DFT results

| formula | symmetry | system | measured | theory | remark | result |
|---|---|---|---|---|---|---|
| trigonal In4 S1 Se3 | P3m1 | - | - | PBEsol+D3(BJ) | - | computed electronic band gap 0.43 eV |
| TbCoAgB2 | I-4m2 | - | - | GGA-PBEsol | - | electronic DOS in a window of about ±0.2 eV centered on the Fermi energy 1.498 states/eV per atom; spin polarization near the Fermi level -50.10 %; maximum site-projected spin moment 5.892 μ_B |
| tetragonal Ca1 O9 Pb2 Zr3 | P4mm | - | - | optB88-vdW | doubtful: it includes the strain energy of another functional's geometry | E_form -3.13 eV/atom |
| trigonal Mo1 Re1 S2 Te2 | P3m1 | - | - | LDA | - | electronic DOS in a window of about ±0.2 eV centered on the Fermi energy 0.431 states/eV per atom |
| hexagonal Co2 Si1 | P6_3/mmc | pressure: 6 GPa | Co2 Si1 (Pnma) at ambient pressure: volume = 10.89 Å³/atom (diffraction) | r²SCAN | - | average volume per atom 10.1 Å³ per atom |
| monoclinic O8 Sc1 Ta2 Y1 | P2 | under uniaxial strain of -0.8% in the [010] direction | - | GGA-PBEsol | doubtful | orientationally averaged effective hole mass (harmonic average) 2.148 m0 |
| In1 N1 | - | (11-20) plane strained biaxially by -3.6%, remaining dimensions unchanged | unstrained In1 N1 (wurtzite, P63mc): band gap = 0.7 eV (298 K, approximate) | LAK | - | computed min. direct gap 0.640 eV |
| rhombohedral Co1 Ni1 O2 | R-3m | - | - | RPBE | - | average volume per atom 9.6 Å³ per atom |
| Sn2PbSi | R3m | - | - | MACE-MPA-0 (machine-learned potential) | - | average volume per atom 32.7 Å³ per atom |
| tetragonal Cd1 Hg1 S4 Zn2 | P-42m | - | - | GGA-PBE | - | E_form -0.58 eV/atom |
| hexagonal Ga1 In1 La1 | P-6m2 | (10-10) biaxial strain, ε = -0.75% | - | PBE+D3(BJ) | - | electronic DOS in a window of about ±0.2 eV centered on the Fermi energy 0.521 states/eV per atom; avg. Fermi velocity v_F 5.443 10⁵ m/s |
| orthorhombic Ta1 W2 | Fmmm | - | - | GGA-PBEsol | - | E_form -0.07 eV/atom |